Computed values

Within WC, KCrS2 (R-3m) is found to have a computed band gap of 1.13 eV. Experiment gives unstrained SiO2 (phase not stated) a band gap of 9.0 eV (indirect). orthorhombic tridymite (SiO₂) (C222₁) (+3.38% shear deformation between [001] and [010]) was studied in GGA-PBE, where its computed band gap equals 5.48 eV. Experiment gives SrSnO3 (Pnma) at ambient pressure a band gap of 3.93 eV. SrSnO₃ (Pm-3m) (pressurized to 10 GPa) was studied in r²SCAN, where its computed band gap equals 2.98 eV. V₄AlSe₈ (F-43m) (at the lattice parameters of V₄AlS₈) was studied in GGA-PBE, where its computed band gap equals 0.00 eV. Measurements on unstrained YCoGa5 (P4/mmm) find a band gap of 0 eV (a metal, no gap). Within r²SCAN, YCoGa₅ (P4/mmm) ((001)-plane biaxial strain: +4.5%) is found to have a computed band gap of 0.00 eV. Within HSE, ScGaO3 (C2/m) is found to have a computed band gap of 5.80 eV. Within GGA-PBE, HgPbSTe (P4/mmm) (pressurized to 1.5 GPa) is found to have a computed band gap of 0.00 eV. A sheet of HfSnS2Se2 (+1% uniaxial strain in its plane, at right angles to a shortest lattice vector) was studied in r²SCAN (remark: doubtful: the gap is so narrow that the bands may be crossed or inverted), where its computed band gap equals 0.08 eV. Within r²SCAN, Pb2MgSSe2 (Immm) (+3% biaxial strain in the (010) plane) is found to have a computed band gap of 0.99 eV. Within r²SCAN, TaWC₂ (Pmm2) is found to have a computed band gap of 0.00 eV. Within r²SCAN, YSc2N3 (Immm) is found to have a computed band gap of 0.41 eV. As measured, unstrained Ta2O5 (phase not stated) has a band gap of 4.2 eV (300 K). Within mBJ, Ta₂O₅ (Pbam) (+3.6% shear deformation between [100] and [010]) is found to have a computed band gap of 4.22 eV. Within GGA-PBEsol, ordered Sc₀.₆Al₀.₂Ga₀.₂N (Cm) is found to have a computed band gap of 0.57 eV. Within GGA-PBE, Cd5ZnS6 (P3m1) is found to have a computed band gap of 1.07 eV. In the lab, GaS (P63/mmc) shows a band gap of 2.59 eV (beta polytype, hexagonal, 77 K). 2H-GaS was studied in HSE, where its computed band gap equals 2.28 eV. CsBaI3 (Pm-3m) was studied in PBE+D3, where its computed band gap equals 3.58 eV.